orthorhombic potassium oxide (K2O2) [Cmce, no. 64] was studied in r2SCAN+D4, where its formation enthalpy equals -1.20 eV per atom. In the lab, K2O2 (Cmce) shows a formation enthalpy of -495.8 kJ/mol (298 K).
Within PBE0, monoclinic Cs2CO3 [P21/c, no. 14] is found to have a formation enthalpy of -1.79 eV per atom. In the lab, Cs2CO3 (P21/c) shows a formation enthalpy of -1139.7 kJ/mol, or -1.9687 eV/atom (298 K).
Within r2SCAN0, tetragonal lead manganese oxide (Pb2MnO4) [P-421c, no. 114] is found to have a formation enthalpy of -1.47 eV per atom.
Ce2O3 [P-3m1] was studied in vdW-DF2, where its formation enthalpy equals -3.73 eV per atom. In experiments on it, the formation enthalpy is -435 kcal/mol, or -3.77 eV/atom (298 K, combustion calorimetry).
tetragonal uranium silicide (USi2) [I41/amd, no. 141] was studied in r2SCAN, where its formation enthalpy equals -0.42 eV per atom. As measured, it has a formation enthalpy of -129.7 kJ/mol (tetragonal, 298 K).
Within BEEF-vdW, D8m V5Si3 is found to have a formation enthalpy of -0.58 eV per atom. When it is measured, the formation enthalpy is -115 kcal/mol (tetragonal, 298 K).
Li2PbGeS4 [I-42m] was studied in B3LYP, where its formation enthalpy equals -0.96 eV per atom.
Within HSE06+D3, rutile-type IrO2 is found to have a formation enthalpy of -0.74 eV per atom. When it is measured, the formation enthalpy is -249.4 kJ/mol (tetragonal, 298 K).
orthorhombic BaI2 was studied in PBE+D3, where its formation enthalpy equals -1.86 eV per atom. Measurements on BaI2 (Pnma) find a formation enthalpy of -144 kcal/mol, or -2.081 eV/atom (PbCl2 type, 298 K).
CsCl-type AlRh was studied in HSEsol, where its formation enthalpy equals -1.37 eV per atom. Measurements on it find a formation enthalpy of -212.7 kJ/mol (powder, direct synthesis calorimetry).
AlB2-type YB2 was studied in r2SCAN, where its formation enthalpy equals -0.63 eV per atom.
B27 TiSi was studied in revTPSS, where its formation enthalpy equals -0.89 eV per atom. When it is measured, the formation enthalpy is -39.2 kcal/mol (orthorhombic).
β-BeI2 was studied in PBEsol, where its formation enthalpy equals -0.55 eV per atom. When BeI2 (phase not stated) is measured, the formation enthalpy is -192.5 kJ/mol, or -0.665 eV/atom (298.15 K).
matlockite-type SrClF [P4/nmm, no. 129] was studied in r2SCAN+D3, where its formation enthalpy equals -3.68 eV per atom.
Within B3LYP, wadeite-type K2Si4O9 is found to have a formation enthalpy of -2.81 eV per atom. Experiment gives K2Si4O9 (P-1) a formation enthalpy of -4310 kJ/mol (298 K, thermochemical tables).
monoclinic Na2B8O13 [P21/c, no. 14] was studied in PET-OMat (a learned potential that was trained on PBE), at its own relaxed structure and not DFT's, where its formation enthalpy equals -2.41 eV per atom. In the lab, it shows a formation enthalpy of -5902.8 kJ/mol (298 K).
alpha-quartz-type GaAsO4 [P3121, no. 152] was studied in HSEsol, where its formation enthalpy equals -1.64 eV per atom. Experiment gives GaAsO4 (P3121) a formation enthalpy of -240.6 kcal/mol (298 K).
Within r2SCAN, orthorhombic NaScSe2O6 [Pnma, no. 62] is found to have a formation enthalpy of -1.86 eV per atom.
Within LDA, tetragonal europium iridium germanide (EuIrGe3) [I4mm, no. 107] is found to have a formation enthalpy of -0.68 eV per atom.
Within RPBE, zinc-blende ZnSe [F-43m] is found to have a formation enthalpy of -0.69 eV per atom. In experiments on it, the formation enthalpy is -163 kJ/mol (298 K).
Within SCAN, monticellite (MgCaSiO4) is found to have a formation enthalpy of -3.25 eV per atom. In the lab, MgCaSiO4 (Pnma) shows a formation enthalpy of -2251 kJ/mol (monticellite, 298 K).
Within revPBE, CdCl2-type CoCl2 [R-3m] (remark: it relaxed far from the starting structure) is found to have a formation enthalpy of -0.56 eV per atom. When it is measured, the formation enthalpy is -313 kJ/mol, or -1.08 eV/atom (CdCl2 type).
Within rev-vdW-DF2, orthorhombic cesium erbium zinc telluride (CsErZnTe3) [Cmcm, no. 63] is found to have a formation enthalpy of -1.10 eV per atom.
alpha-MnSO4 was studied in r2SCAN0, where its formation enthalpy equals -1.88 eV per atom. Measurements on it find a formation enthalpy of -254.6 kcal/mol, or -1.8401 eV/atom (298 K, evaluated from literature data).